| Formula | Symmetry | System | Functional | Remark | Result | expt. |
|---|---|---|---|---|---|---|
| As4Si3 | #215 | - | a fit to the RPA's screening (on r2SCAN's bands) | - | screening parameter 1.24 Å⁻¹ | - |
| Ca2Rh12Sb7 (10-10) surface | #174 | - | RPBE | on the Rh2Sb side of (10−10), nearest to Rh | RPBE activation energy for H2 dissociation from the gas phase 0.02 eV | - |
| Cs6S4Sc | #186 | - | r2SCAN+rVV10 | - | bulk modulus K 17 GPa | - |
| Bi2OSr4 | #107 | - | HSE | - | computed energy gap 1.4 eV | - |
| zincblende CdSe | #216 | - | HSE | - | volume 29 Å^3/atom | CdSe (P63mc): volume 28.05 Å³/atom (diffraction) |
| BaGe4O9 | #150 | - | DD-r2SCANH with spin-orbit coupling | - | computed energy gap 6.9 eV | - |
| CCr2LaSi2 | #123 | - | r²SCAN | - | total magnetic moment per atom 0.0 μB/atom | - |
| W3Al2C | P4132 | (310) surface | r²SCAN | - | WF 4.4 eV | - |